DFT results

We ran rVV10 on a two-dimensional crystal of MgSiTe3 (R3m) (2 layers thick) (remark: doubtful) and found that its work function Φ is 4.96 eV.

We ran DFT-PBEsol on the (001) facet of Zr$_{2}$Ag (I4/mmm) (6.0 Å thin film) and found that its average distance from each atom to its closest neighbor is 2.935 Å, its geometric slab thickness excluding atomic radii is 3.712 Å and its shortest nearest-neighbor distance is 2.935 Å.

We ran r²SCAN+rVV10 on a neutral Te vacancy in Zr3Te2S (R32) (24-atom cell, from the pure elements) (remark: doubtful: the reference from which the result counts may be unsound) and found that its E$_{form}$ is 4.13 eV.

When the (11$\bar{2}$0) facet of ordered Cd$_{0.5}$Zn$_{0.5}$Se (R3m) (4.2 Å thin film) is calculated with HSE06@PBE, the calculated E$_{g}$ (direct) is 2.949 eV. Measurements on bulk Cd0.5Zn0.5Se (alloy, F-43m) find a band gap of 2.1 eV (experimental value quoted from Adachi's 2009 compilation).

When the neutral arsenic vacancy in In$_{2}$Al$_{2}$P$_{3}$As (P1) ((001) biaxial strain ε = +0.5% (indexed on the ordered crystal's axes), 32 atoms per cell) is calculated with PBEsol+D3(BJ), the net spin magnetization integrated over the cell is 0.979 Bohr magnetons and the highest spin moment of any atom is 0.254 Bohr magnetons.

When IrNiSi$_{2}$ (Pmn2$_{1}$) is calculated with MACE-MPA-0 (machine-learned potential), the compression modulus is 191 GPa.

We ran PBE+D3(BJ) on PdPtAsI (R3m) and found that its D(E) averaged from about 0.2 eV below to about 0.2 eV above E$_{F}$ is 0.422 states/eV per atom and its average v$_{F}$ is 5.680 10⁵ m/s.

We ran DFT (r2SCAN) on the (100) facet of BaAl$_{4}$ (I4/mmm) (6.8 Å thin film) and found that its work function Φ is 3.65 eV.

We ran DFT (LDA) on a (11-20) film of LiPt (~8 Å thick) and found that its work function Φ is 3.73 eV.

When a neutral Ti-on-Si antisite (site 1 of 2) in TiSiC2 (P3m1) (32-atom cell) is calculated with DFT (LDA), the calculated widest DOS gap near the Fermi level E$_{F}$ is 0.960 eV and the calculated E$_{gap}$ (HOMO-LUMO) is 0.960 eV.

We ran SCAN on NaLaHfSnO$_{6}$ (I$\bar{4}$) (remark: doubtful) and found that its harmonic mean of the directional hole effective masses is 1.749 mₑ.

We ran DFT-PBE on the (11$\bar{2}$0) facet of Cd$_{2}$ZnS$_{2}$Se (P3m1) (8.3 Å thin film) and found that its ionization potential (IP) is 5.92 eV.

We ran DFT (LDA) on a sheet of ordered Sn$_{0.5}$Ge$_{0.5}$S (Pmc2$_{1}$) (layer count 3) and found that its calculated bandgap is 0.49 eV.

We ran r²SCAN+D3(BJ) on ThAg$_{2}$ (P6/mmm) (remark: doubtful) and found that its D(E) averaged from about 0.2 eV below to about 0.2 eV above E$_{F}$ is 0.476 states/eV per atom.

When the (010) surface of InSe (Pnnm) (5.5 Å film) is calculated with DFT-PBEsol, the average distance from each atom to its closest neighbor is 2.764 Å, the geometric slab thickness excluding atomic radii is 3.109 Å and the shortest nearest-neighbor distance is 2.764 Å.

We ran HSE06@PBE on the (010) facet of Cd$_{2}$HgSTe$_{2}$ (Imm2) (4.5 Å thin film) and found that its EA is 3.88 eV.